DFT results

Compound  Symmetry  System  Method  Remark  Result  lab value
tetragonal Bi2O2Se  I4/mmm  -  PBEsol  -  cell volume per atom 18.2 Å³ per atom  volume = 18.49 Å³/atom (diffraction)
tetragonal Ba-Bi compound Ba2Bi  I4/mmm  (101) slab  r²SCAN+rVV10  -  E_vac − E_F 2.28 eV  -
OsB  P63/mmc  (10-11) surface  PBE  -  E_vac − E_F 5.00 eV  -
orthorhombic Bi3LaO4I4  Amm2  -  HSE06  -  computed band-gap energy 2.49 eV  -
tetragonal lanthanum silver silicide (LaAgSi)  I41md  -  r²SCAN+rVV10  -  E_f -0.57 eV/atom  -
orthorhombic Ba5Te2O11  Immm  -  HSE06  -  computed band-gap energy 3.80 eV  -
β-MnO2  -  -  r²SCAN  -  cell volume per atom 9.2 Å³ per atom  volume = 9.25 Å³/atom (diffraction)
cubic Pt-Pb-Bi compound PtPbBi  F-43m  (110) slab  r²SCAN+rVV10  -  E_surf 0.64 J/m^2  -
orthorhombic tantalum vanadium oxide (TaVO5)  Pnma  -  r²SCAN+rVV10  -  total magnetic moment per atom 0.00 μ_B/atom  -
tetragonal Ca-Mg-Zn compound Ca2MgZn2  P4/mbm  -  r²SCAN  -  ρ_calc 3.08 g/cm3; E_hull (compound itself excluded from the hull) 32 meV atom⁻¹; cohesive energy per atom 1.97 eV/atom; electronic DOS g(E_F) 0.75 per eV per atom  -
monoclinic thallium copper gallium chloride (TlCu4Ga3Cl16)  Cc  -  HSE06  -  computed band-gap energy 1.87 eV  -
Si: silicon with 3 Si removed, in charge state −2, structure 261d5c  -  -  Ours   (PBEsol)  -  net change in energy since the start -1.39 eV  -
4H-SiC, doped with 10^20.7 cm⁻³ Al, grown at 2200 °C with anion share 1  -  -  Ours   (r²SCAN)  in holes, at the solubility limit  log₁₀ of the upper limit on doping in cm⁻³ 20.65  -
LaSi2P2N7  Pmn21  -  r²SCAN  -  bulk modulus K 97 GPa  -
trigonal ZrSi2N4  P-3m1  -  r²SCAN+rVV10  -  ρ_calc 4.38 g/cm3; E_hull (compound itself excluded from the hull) 254 meV atom⁻¹; cohesive energy per atom 6.24 eV/atom  -
orthorhombic Al2TeS2  Cmc21  -  r²SCAN+rVV10  -  E_f -0.97 eV/atom  -
Y2ScO3Cl3  C2/m  -  r²SCAN  -  cell volume per atom 18.9 Å³ per atom  -
cubic dysprosium nickel boride (DyNiB12)  F-43m  -  r²SCAN  -  E_f -0.12 eV/atom  -
orthorhombic lithium titanium ruthenium silicide (LiTi2Ru3Si3)  Amm2  -  PBEsol  -  cell volume per atom 13.5 Å³ per atom  -
triclinic Nb-Sn compound Nb3Sn7  P-1  -  r²SCAN+rVV10  -  E_f -0.09 eV/atom  -
Li2PO2N  Cmc21  -  r²SCAN, for its lowest face  -  surface formation energy per unit area 0.58 J/m^2; ionisation potential (IP) of the facet 5.30 eV  -
monoclinic barium rhodium boride (Ba2Rh5B4)  C2/m  -  r²SCAN  -  ρ_calc 7.55 g/cm3; E_hull (compound itself excluded from the hull) 46 meV atom⁻¹; cohesive energy per atom 5.57 eV/atom; electronic DOS g(E_F) 0.34 per eV per atom  -
tetragonal Ti2Na2As2H  I4/mmm  -  r²SCAN+rVV10  -  E_f -0.78 eV/atom  -
orthorhombic Cu2Tl2SiS4  Ibam  -  r²SCAN+rVV10  -  ρ_calc 6.18 g/cm3; E_hull (compound itself excluded from the hull) 1 meV atom⁻¹; cohesive energy per atom 3.89 eV/atom  -
orthorhombic scandium cobalt carbide (Sc3CoC4)  Immm  (001) slab, ISPIN = 1  r²SCAN  -  E_surf 1.99 J/m^2  -
cubic Ir-Al compound Ir7Al  Fm-3m  -  PBEsol  -  cell volume per atom 14.0 Å³ per atom  -
half-Heusler LiMgP  F-43m  -  r²SCAN+rVV10  -  total magnetic moment per atom 0.00 μ_B/atom  -
tetragonal HfAsSe  P4/nmm  (111) slab  r²SCAN+rVV10  -  E_vac − E_F 3.97 eV  -
monoclinic Ac2C2Te  C2/m  (111) slab  r²SCAN+rVV10  -  E_vac − E_F 2.29 eV  -
tetragonal CuLaOSe  P4/nmm  -  r²SCAN+rVV10  -  E_f -2.26 eV/atom  -
K-doped Cu2O (10^19 cm⁻³) grown at 450 °C with an anion share of 0.5  -  -  VASP (PBEsol)  an upper limit  log10 of the compensating charge density in cm⁻³ 12  -
hexagonal potassium copper selenide (KCuSe)  P63/mmc  -  HSE06  -  computed minimum direct band gap 1.35 eV  -